With PBE+D3, we obtain for the neutral Si vacancy (V_Si) in GeSiO4 (Cmmm) (48-atom cell) (remark: doubtful: the moment doesn't fit the electron count, so bands are partly filled on this k-mesh) a cell spin magnetic moment of 3.353 μ_B and a highest spin magnetic moment among all atomic sites of 0.287 μ_B.

Calculations on the (110) surface of FeCoPd (I4mm) (7.8 Å film) with PBEsol yield a computed E_gap of 0.00 eV.

Calculations on SnInAu(0001) surface (R-3m) (7.6 Å film) with PBEsol yield an E_vac − EF of 4.31 eV.

Calculations on the (0001) surface plane of low quartz (silica) (12.7 Å film) with HSE06@PBE yield a computed lowest direct bandgap of 5.785 eV. Measurements on bulk SiO2 (P42/mnm) find an optical gap of 8.75 eV (single crystal, 290 K, optical absorption threshold).

With MEAM (force field), we obtain for Co2Cu (P-3m1) (remark: without LO-TO splitting) an ω_max(Γ) of 246 cm^-1.

With SCAN, we obtain for a neutral Al-on-Y antisite (Al_Y) in Al2YN3 (P-3m1) (24-atom cell, from the pure elements) (remark: doubtful: it includes the strain energy of another functional's geometry) an E_f of 0.96 eV.

Calculations on a 2D sheet of BN (boron nitride) (P-6m2) (5 layers) with rev-vdW-DF2 yield a cleavage energy Ecl of 0.39 J/m².

With LDA, we obtain for Mg4AsBr5 (P-62m) an electron band mass of 0.24 m_e.